Simulation summary

MoTeS4 (space group P2/m, #10) ((100) biaxial strain, ε∥ = +3%, ε⊥ = 0) was studied in HSE06, where its maximum atom-resolved spin moment equals 1.914 Bohr magnetons. MnTe (space group Cmc21) (+1.6% uniaxial strain along [100]) was studied in PBEsol+SOC, where its maximum atom-resolved spin moment equals 4.030 Bohr magnetons and its maximum on-site orbital magnetic moment (absolute value) equals 0.036 Bohr magnetons. When unstrained MnTe (NiAs type, P63/mmc) is measured, the ordered moment is 5 μB (for Mn). Within HSEsol, MnCu2SnTe3Se (space group Cm) (on the lattice of MgCu2SnTe3Se) is found to have a maximum atom-resolved spin moment of 4.524 Bohr magnetons. ilmenite NiTiO3 (space group R-3, #148) was studied in SCAN+rVV10 (remark: not the ground state), where its maximum atom-resolved spin moment equals 1.666 Bohr magnetons. As measured, it has an ordered moment of 2.2 μB (trigonal, for Ni, 4.2 K). Within LDA, CrCdAlF6 (space group P312, #149) (lattice fixed to that of CrCdInF6) (remark: doubtful: it relaxed to a cell whose proportions differ from the given one's by over 8%) is found to have a maximum atom-resolved spin moment of 2.967 Bohr magnetons. Within AM05, La6IrO12 (space group R-3) (+0.8% uniaxial strain along [0001]) is found to have a maximum atom-resolved spin moment of 1.523 Bohr magnetons. Within r2SCAN, Mg2Sc2MoWO8 (space group C2/m, #12) ([010] axis strained uniaxially by -1.5%) (remark: not the ground state) is found to have a maximum atom-resolved spin moment of 1.601 Bohr magnetons, a strain energy Es of 1.829 meV atom⁻¹ and a tension-positive uniaxial stress of -3.321 GPa. LiLa2RuO6 (space group C2/m, #12) was studied in LAK (remark: not the ground state), where its maximum atom-resolved spin moment equals 2.155 Bohr magnetons. Measurements on LiLa2RuO6 (P21/c) find an ordered moment of 2.2 μB (for Ru, give or take 0.2, by neutron diffraction). InGaAlVAs4 (space group Pm) (+1.6% uniaxial strain along [100]) was studied in PBEsol, where its maximum atom-resolved spin moment equals 1.774 Bohr magnetons, its strain energy Es equals 1.267 meV atom⁻¹ and its tension-positive uniaxial stress equals 1.081 GPa. CoCu4Sn (space group F-43m, #216) was studied in WC (remark: not the ground state; doubtful), where its maximum atom-resolved spin moment equals 1.264 Bohr magnetons. Within HSE12, MoGaO4 (space group I4_1md, #109) is found to have a maximum atom-resolved spin moment of 0.619 Bohr magnetons. BaSrCaFeO5 (space group Imm2) (at 8 GPa) was studied in PBEsol+SOC (remark: doubtful), where its maximum atom-resolved spin moment equals 1.871 Bohr magnetons. MgVO3 (space group Cmcm) (+1.6% biaxial strain in the (100) plane, other dimensions held) was studied in LDA, where its maximum atom-resolved spin moment equals 1.111 Bohr magnetons. TiV2S4Se2 (space group P-3m1, #164) was studied in HSE06, where its maximum atom-resolved spin moment equals 1.266 Bohr magnetons. BaNi2Sn2O7 (space group I4/mmm, #139) was studied in MS0 (remark: not the ground state), where its maximum atom-resolved spin moment equals 1.725 Bohr magnetons. Within vdW-DF2, ScSbNi2O6 (space group R3) (-1.5% biaxial strain in the (11-20) plane) (remark: not the ground state) is found to have a maximum atom-resolved spin moment of 1.580 Bohr magnetons. Experiment gives unstrained ScSbNi2O6 (R3) an ordered moment of 1.72 μB (for Ni, 4 K, neutron powder diffraction).